monoclinic La4MgCaSe2S4 (space group Pm, monoclinic) by MS-PBEl => enthalpy of formation -1.9 eV/atom
monoclinic Ti4CN3 (space group P2/c, monoclinic) by MACE-MPA-0 (machine-learned potential) => enthalpy of formation -1.6 eV/atom
trigonal Al2Ga2NP3 (space group P3m1, trigonal) by r2SCAN meta-GGA (remark: doubtful: it includes the strain energy of another functional's geometry) => enthalpy of formation -0.6 eV/atom
tetragonal intermetallic IrRh2Al3 (space group P4/mmm, tetragonal) by DFT (PBEsol) => enthalpy of formation -1.0 eV/atom
triclinic Sb2SnTe3Se2 (space group P1, triclinic) by r2SCAN+D3(BJ) => enthalpy of formation -0.1 eV/atom
monoclinic lanthanum silver fluoride La2AgF8 (space group C2/m, monoclinic) by HSE06 hybrid DFT (remark: doubtful: it includes the strain energy of another functional's geometry) => enthalpy of formation -3.4 eV/atom
monoclinic Hg8Be2Se6TeS3 (space group C2, monoclinic) by DFT (PBEsol) => enthalpy of formation -0.2 eV/atom
monoclinic intermetallic AgSn2Bi (space group P2_1/m, monoclinic) by PET-OMAD-S (machine-learned potential) => enthalpy of formation 0.0 eV/atom
MnPd8 (space group I4/mmm) by HSE06 hybrid DFT (remark: doubtful: it includes the strain energy of another functional's geometry) => enthalpy of formation -0.3 eV/atom
monoclinic ordered LaP0.8Sb0.2 (space group C2/m, monoclinic) by DFT (PBEsol) => enthalpy of formation -1.5 eV/atom
orthorhombic ordered Sb2Se1.5Te1.5 (space group Immm, orthorhombic) by TM (remark: doubtful: it includes the strain energy of another functional's geometry) => enthalpy of formation 0.0 eV/atom
cubic intermetallic MgScRhZn (space group F-43m, cubic) by BEEF-vdW (remark: doubtful: it includes the strain energy of another functional's geometry) => enthalpy of formation -0.5 eV/atom
Mg2Cd3S2Se3 (space group Cm) by PBEsol+D3(BJ) (remark: doubtful: it includes the strain energy of another functional's geometry) => enthalpy of formation -0.8 eV/atom
trigonal strontium cadmium oxide Sr2CdO3 (space group P-3m1, trigonal) by MS-B86bl (remark: doubtful: it includes the strain energy of another functional's geometry) => enthalpy of formation -2.0 eV/atom
orthorhombic ordered InSe0.5S0.5 (space group Pmn2_1, orthorhombic) by MACE-MPA-0 (machine-learned potential) => enthalpy of formation -0.5 eV/atom
rhombohedral potassium niobium oxide KNbO3 (space group R-3, rhombohedral) by DFT (PBEsol) => enthalpy of formation -2.6 eV/atom [measured: KNbO3 (orthorhombic perovskite, Amm2): formation enthalpy = -1336 kJ/mol (powder, 298 K, oxide melt solution calorimetry with thermochemical cycle)]